Calculated properties

| crystal | symmetry | case | theory | remark | result | observed |
|---|---|---|---|---|---|---|
| Ba2SrCaTi4O12 | I4/mmm, no. 139 | (110) plane strained biaxially by -2% | PBEsol | - | out-of-plane strain normal to (110) 1.276 % | - |
| Ti3Nb2Al3 | P63/mcm, no. 193 | (10-10) plane strained biaxially by +0.75% | PET-MAD-S 1.6 (machine-learned potential) | - | V/N 18 Å³/atom | - |
| Sn3C5 | P-43m, no. 215 | - | PBE | doubtful | D(E) averaged from about 0.2 eV below to about 0.2 eV above EF 0.157 states/eV per atom | - |
| Mo2SeTe3 | P3m1, no. 156 | uniaxial strain ε = +0.5% along [11-20] | LDA | - | energy relative to the unstrained structure 0.249 meV/atom; uniaxial normal stress (compression negative) 0.678 GPa | - |
| zinc-blende ZnSe | F-43m, no. 216 | - | PBEsol | - | V/N 22 Å³/atom | volume = 22.55 Å³/atom (diffraction) |
| Y2SiWO8 | I-4, no. 82 | uniaxial strain ε = +1% along [001] | PBEsol | - | effective mass of electrons 2.04 m₀ | - |
| Si8Ge3C3Sn2 | P3m1 | +1% uniaxial strain along [0001] | PBE | - | mean ε_trans -0.295 % | - |
| Al4Se3S | P3m1, no. 156 | - | PBE+D3(BJ) | - | effective mass of electrons 0.48 m₀ | - |
| spinel tritin tetranitride | - | - | LDA | doubtful: it includes the strain energy of another functional's geometry | total-energy difference E − E_I-43d -168.5 meV/atom | - |
| Ti3Mo3Si5 | Cm | - | PBE | doubtful: it includes the strain energy of another functional's geometry | ΔEf -0.1 eV/atom | - |
| cotunnite hafnium(IV) oxide | - | (010) plane strained biaxially by -1% | HSE06@PBE | - | theoretical band gap 5.3 eV | unstrained HfO2 (monoclinic, P21/c): band gap = 5.7 eV |
| MgZn5O6 | Cm, no. 8 | (001) plane strained biaxially by +0.8% | PBE | - | lattice parameter a 12.09 angstrom; unit cell dimension b 3.320 angstrom; unit-cell parameter c 7.699 angstrom; ρ_calc 4.970 g cm⁻³; avg. NN distance rNN 2.002 angstrom; distance from oxygen to the closest atom in its first coordination shell 1.987 angstrom | - |
| Ti2NbVSi4 | Pmm2, no. 25 | - | revPBE | - | D(E) averaged from about 0.2 eV below to about 0.2 eV above EF 0.622 states/eV per atom | - |
| Ge3Si5 | Cm, no. 8 | at 4 gigapascals | PBE | - | theoretical band gap 0.4 eV | - |
| Y2HgP2Br2 | R3m, no. 160 | - | LDA | - | ΔEf -1.2 eV/atom | - |
| GeZr3O8 | I4/mmm | on the lattice of NbZr3O8 | PBE | - | avg. NN distance rNN 2.173 angstrom; Ge-site bond length averaged over the 8 nearest neighbours 2.157 angstrom | - |
| Ba2SrSn3O9 | P-3m1, no. 164 | - | MACE-MPA-0 (machine-learned potential) | without LO-TO splitting | highest optical phonon frequency at Γ 710 cm-1 | - |
| Mo3Ru5 | Pmm2, no. 25 | - | r2SCAN | - | maximum first-shell bond length around molybdenum 2.783 angstrom | - |
| SrPbZr2O6 | Pmm2, no. 25 | uniaxial strain ε = -2.4% along [010] | PBE | doubtful: the result may have an error that comes from the set-up or the analysis | effective mass of electrons 1.35 m₀ | - |
| In2PAs | R3m, no. 160 | - | PBE | - | ρ_calc 4.973 g cm⁻³; avg. NN distance rNN 2.607 angstrom; lattice parameter a 4.294 angstrom; unit-cell parameter c 21.05 angstrom; minimum In–neighbor distance d_min 2.584 angstrom | - |
| Ce2Al2GeSi | Imm2, no. 44 | uniaxial strain ε = +2% along [001] | PBE | - | V/N 22 Å³/atom | - |
| GaAlP2 | R3m, no. 160 | - | PET-MAD-S 1.6 (machine-learned potential) | - | V/N 20 Å³/atom | - |
| zirconium(III) nitride | P63/mmc, no. 194 | - | AM05 | - | D(E) averaged from about 0.2 eV below to about 0.2 eV above EF 0.371 states/eV per atom; average band velocity magnitude at EF 4.652 10⁵ m/s | - |
| Sr2Hg4CdIn | R-3m | - | PBE | - | V/N 28 Å³/atom | - |
| Y2Zn3Sb4 | P-43m, no. 215 | at 1 gigapascals | PBE | - | theoretical lowest direct bandgap 1.146 eV | - |
| HgBiAlTe4 | I-4, no. 82 | - | HSE06@PBE | - | theoretical band gap 0.5 eV | - |
| MnCr2O5 | Cmcm, no. 63 | - | r2SCAN | - | largest atomic spin magnetic moment 3.340 Bohr magnetons | - |
| NbWO4 | P21/c, no. 14 | at 2 gigapascals | PBE | - | V/N 11 Å³/atom | - |
| PdTaNbS6 | - | sheet | PBEsol | - | E_vac − EF 5.6 eV | - |
| Ta2Pt2SSe7 | Pm, no. 6 | - | PBE+D3(BJ) | - | D(E) averaged from about 0.4 eV below to about 0.4 eV above EF 0.360 states/eV per atom | - |
| cubic BaZrO3 | Pm-3m | - | LAK | - | theoretical band gap 3.8 eV | band gap = 5.1 eV (powder, UV-vis diffuse reflectance) |
| Ge2Mo3C3Sn2 | P3m1 | - | LDA | - | D(E) averaged from about 0.2 eV below to about 0.2 eV above EF 0.504 states/eV per atom | - |